Simulation summary

With DFT-HSE06, we obtain for CsRbLi4Bi2 (Pmm2) an average volume per atom of 32.5 Å^3/atom.
With DFT-PBEsol, we obtain for monoclinic FeCo3Ni2 (P2/m) a min. optical phonon freq. at Γ (imag. as negative) of 124.0 1/cm.
With r²SCAN+D3(BJ), we obtain for orthorhombic KCaClBr2 (Cmcm) an electron effective mass m* of 0.75 mₑ.
Calculations on tetragonal Ti3NbCN3 (P4mm) with HISS yield an average volume per atom of 9.7 Å^3/atom.
Calculations on tetragonal NaAgPo (P4/nmm) with PET-MAD-S 1.6 (machine-learned potential) yield a Voigt–Reuss–Hill shear modulus of 10.47 GPa, an E_VRH of 27.78 GPa, a second-order elastic constant C11 of 53.15 GPa, a second-order elastic constant C12 of 9.65 GPa, a second-order elastic constant C13 of 19.50 GPa and a second-order elastic constant C33 of 36.86 GPa.
With DFT-PBEsol, we obtain for orthorhombic B5N3Sb2 (Imm2) a bulk modulus K of 85 GPa.
With DFT-HSE06, we obtain for monoclinic La3BiO3 (C2/m) a calculated band-gap energy of 1.07 eV.
With HISS, we obtain for monoclinic Mg2Hg2S2SeTe (Cm) (remark: doubtful) a directional harmonic mean hole mass ⟨1/m_h*⟩⁻¹ of 0.466 mₑ.
With DFT-PBEsol, we obtain for trigonal PbSi2CGe2 (P3m1) a second-order elastic constant C33 of 177.1 GPa, a second-order elastic constant C44 of 43.24 GPa, a Hill-averaged Poisson ratio of 0.235, a longitudinal acoustic velocity (polycrystalline average) of 5.088 km s⁻¹, a transverse elastic wave velocity in the polycrystal of 2.995 km s⁻¹ and a θ_D from the mean sound velocity of 362.6 K.
With optB88-vdW, we obtain for rhombohedral SrZnAsI (R-3m) a min. optical phonon freq. at Γ (imag. as negative) of 34.93 1/cm.
Calculations on cubic Co2AlSi (Fm-3m) (biaxially strained by +1.6% in the (110) plane, cell otherwise fixed) with vdW-DF2 (remark: without LO-TO splitting) yield a highest Γ-point phonon frequency of 314 1/cm.
Calculations on monoclinic CsCdAs (C2/m) with DFT-PBEsol yield an average volume per atom of 35.0 Å^3/atom.
Calculations on Mg2PtAg (P4/mmm) with DFT-r2SCAN yield a phonon-limited basal-plane resistivity at 300 K of 6.016 μΩ-cm, a c-axis ρ_e-ph at 300 K of 5.731 μΩ-cm, an electron-phonon coupling parameter of 0.306 and an electron mean free path at 300 K of 19.53 nm.
With MS1, we obtain for W3MoCo2 (Fmm2) a density of electronic states g(E) within roughly 0.2 eV on either side of the Fermi level of 0.852 states/eV per atom.
With PET-OMat-S (machine-learned potential), we obtain for tetragonal Mg2ScZrAu2In2 (P-4m2) a ΔH_f of -0.45 eV per atom.
With DFT-r2SCAN, we obtain for tetragonal scheelite BVO (+2% [001] uniaxial strain) an average volume per atom of 12.8 Å^3/atom. In the lab, unstrained BiVO4 (Pbcn) shows a volume of 13.44 Å³/atom (diffraction).